Simulation summary

| crystal | space group | system | functional | remark | result | measured |
|---|---|---|---|---|---|---|
| K2MgZnF6 | Fm-3m | - | SevenNet-l3i5 (machine-learned potential) | - | bulk modulus 70 GPa | - |
| CaF2-type nickel disilicide | - | neutral nickel-on-silicon antisite defect, supercell size: 24 atoms | PBE | - | mean outward shift of the defect site's first shell of neighbours 0.099 Å; largest shift of a host atom 0.118 Å | - |
| ordered Ta<sub>0.5</sub>Nb<sub>0.5</sub> | Pm-3m | (110) facet, t<sub>film</sub> = 7.0 Å | RPBE | - | density of states within about 0.2 eV of the Fermi level 1.169 states/eV per atom | - |
| PtNiAg2Al6 | Cm | - | LDA | - | density of states within about 0.4 eV of the Fermi level 0.204 states/eV per atom | - |
| MgZnO2 | Cm | - | SevenNet-0 (machine-learned potential) | - | volume 12.3 Å³/atom | - |
| Ca<sub>6</sub>O<sub>4</sub>SeS | P-3m1 | neutral calcium-site vacancy (next to 3 O and 3 S), 36-atom supercell, elemental reference states | PBE+D3(BJ) | doubtful: it includes the strain energy of another functional's geometry | defect formation energy 5.86 eV | - |
| PbF<sub>2</sub> (lead difluoride) | P2<sub>1</sub>2<sub>1</sub>2<sub>1</sub> | (001) facet, t<sub>film</sub> = 16.1 Å | PBE | - | computed smallest direct gap 4.294 eV | bulk PbF2 (cubic, Fm-3m): band gap = 5.0 eV |
| AlB2-type chromium diboride | - | - | PBEsol | - | volume 7.4 Å³/atom | volume = 7.82 Å³/atom (diffraction) |